Calculated properties

beta-PbO2 [P42/mnm], -1.2% biaxial strain in the (100) plane by LDA (remark: without LO-TO splitting) → highest-frequency Γ mode without LO–TO splitting 638 cm^-1; vs experimental value: unstrained PbO2 (P42/mnm): highest zone-centre phonon = 653 cm⁻¹ (Raman)
CdHg5S4Te2 [#156] by PBEsol (remark: without LO-TO splitting) → highest-frequency Γ mode without LO–TO splitting 271 cm^-1
Sr3AuN [Pm-3m] by optB88-vdW (remark: without LO-TO splitting) → highest-frequency Γ mode without LO–TO splitting 245 cm^-1
Cl6Rb2Zr [#148], +1.2% isotropic strain within the (11-20) plane by HSE06+D3(BJ) (remark: without LO-TO splitting) → highest-frequency Γ mode without LO–TO splitting 338 cm^-1